With PET-OMat-S (machine-learned potential), we obtain for TaCo2 [Fd-3m, #227] an atomic volume of 12.6 Å3/atom. Measurements on it find a volume of 12.59 Å³/atom (diffraction). With MACE-MPA-0 (machine-learned potential), we obtain for ordered Sn0.375Ge0.25Si0.375 [P3m1, #156] (at 2 GPa) an atomic volume of 25.5 Å3/atom. Calculations on ordered TiNiSi0.5Ge0.5 [P21/m, #11] with PBEsol yield an atomic volume of 13.1 Å3/atom. With PBEsol, we obtain for BaTiS4 [C2/c] an atomic volume of 26.7 Å3/atom. Calculations on Hf2ZnNi3Al2 [P3m1, #156] with r2SCAN yield an atomic volume of 14.6 Å3/atom. Calculations on Al7InP8 [P-3m1] with r2SCAN yield an atomic volume of 16.6 Å3/atom. With PBEsol, we obtain for Sr4Zn2N2AsP [Pm, #6] an atomic volume of 21.5 Å3/atom. Calculations on Ta3CrAl2C2 [P3m1] with LDA yield an atomic volume of 13.2 Å3/atom.